First-principles data

When MoCoGe in P-62m (fixed TiCoGe cell) is calculated with PBE, the net magnetization is 0.45 Bohr magnetons per atom. We ran PBEsol on NiAs (nickel arsenide) in P63/mmc (initialized in the wurtzite phase) and found that its calculated density is 6.717 g/cm³, its nearest-neighbor distance averaged over all atoms is 2.300 Å, its unit-cell parameter a is 3.983 Å, its c-axis lattice parameter is 4.808 Å and its closest interatomic contact involving nickel is 2.300 Å. In the lab, it shows a density of 7.776 g/cm³ (niccolite, 298 K, X-ray diffraction) and a = 3.602, c = 5.009 Å (diffraction). We ran revTPSS on Cu2NiPbS4 in I-4 (+1.6% uniaxial strain along [001]) and found that its electronic DOS in a window of about ±0.2 eV centered on the Fermi energy is 0.668 states/eV per atom. When WTiSe2Te2 in P3m1 is calculated with PBE, the electronic DOS in a window of about ±0.2 eV centered on the Fermi energy is 0.380 states/eV per atom. We ran PBEsol on SiO2 (silicon dioxide) in I41/amd and found that its calculated density is 3.844 g/cm³, its nearest-neighbor distance averaged over all atoms is 1.766 Å, its unit-cell parameter a is 3.501 Å, its c-axis lattice parameter is 8.471 Å and its closest interatomic contact involving silicon is 1.766 Å. As measured, SiO2 (amorphous, silica glass) has a density of 2.21 g/cm³. We ran PBEsol on CoCu in P63/mmc (+1% equibiaxial strain in (0001)) and found that its ε_⊥ (normal to the (0001) plane) is -0.617 %. We ran PET-OMAD-S (machine-learned potential) on In6P5Sb in Cm and found that its atomic volume is 26.8 Å3/atom. When CdGeH3F3 in Pmmm is calculated with SevenNet-l3i5 (machine-learned potential), the wavenumber of the lowest-lying optical phonon at the Brillouin zone centre (negative if imaginary) is -450.0 1/cm. We ran r2SCAN on hexagonal iron germanide in P6/mmm and found that its net magnetization is 1.15 Bohr magnetons per atom. Measurements on FeGe (P213) find a net moment of 0.5 μB/atom (on a bulk sample). We ran PBEsol on D022 VPd3 in I4/mmm and found that its unit-cell parameter a is 3.814 Å, its c-axis lattice parameter is 7.703 Å, its calculated density is 10.97 g/cm³, its nearest-neighbor distance averaged over all atoms is 2.697 Å, its shortest center-to-vertex distance in the V coordination polyhedron is 2.697 Å and its longest V–neighbour distance in the first coordination sphere is 2.710 Å. Experiment gives VPd3 (I4/mmm) a = 3.847, c = 7.753 Å (D022). When Mg3Zn5Te8 in Pmm2 (Pmm2 atomic arrangement with 58% mixed pairs) is calculated with HSE06@PBE, the theoretical bandgap is 2.37 eV. When Sc2InGaN4 in Pmm2 is calculated with PW91, the atomic volume is 11.5 Å3/atom.